Computed values

Compound, Symmetry, Case, Theory, Result, experiment
BiGaO₃, No. 7, -, r²SCAN+rVV10, magnetization M 0.00 μ_B/atom, -
Y₂ZrBi₂Se, No. 194, (10-11) slab, r²SCAN, surface energy per unit area 0.85 J/m2, -
GaTiSbO₆, No. 19, -, r²SCAN+rVV10, E_form -2.37 eV/atom, -
ScIn₅S₄, No. 12, -, r²SCAN+rVV10, density 5.03 g/cc; decomposition energy ΔEd (compound minus competing phases) 27 meV/atom; cohesive energy per atom 3.86 eV/atom; DOS at the Fermi level 0.14 per eV per atom, -
NbO₂ (niobium dioxide), No. 71, -, the RPA on the volume (on r²SCAN's orbitals), RPA atomic volume 13.20 Å³/atom, NbO2 (I41/a): volume = 11.68 Å³/atom (diffraction)
Hf₄TiC₅, No. 87, -, r²SCAN, modulus of rigidity (G) 190 GPa; Young's modulus E 453 GPa, -
Ni₂MoS₅, No. 156, -, r²SCAN+rVV10, E_form -0.59 eV/atom, -
MgSiO₃ (magnesium metasilicate), No. 14, -, r²SCAN, magnetization M 0.00 μ_B/atom, -
Nb₉O₂₁(AsO₄), No. 82, -, r²SCAN+rVV10, density 4.63 g/cc; decomposition energy ΔEd (compound minus competing phases) 2 meV/atom; cohesive energy per atom 6.61 eV/atom, -
Mg₆SbAs₃, No. 206, -, r²SCANh, magnetization M 0.00 μ_B/atom, -
Ta2Ir5Si, P4/mmm, -, r²SCAN, volume per atom 14.7 Å³/atom, -
Ca₄TiO₅, No. 166, -, r²SCAN+U, E_form -3.12 eV/atom, -